Computed values

rhombohedral Gd(OH)₃ (R3c) was studied in r2SCAN+rVV10, where its atomic volume equals 10.9 Å3/atom. As measured, Gd(OH)3 (P63/m) has a volume of 9.00 Å³/atom (diffraction).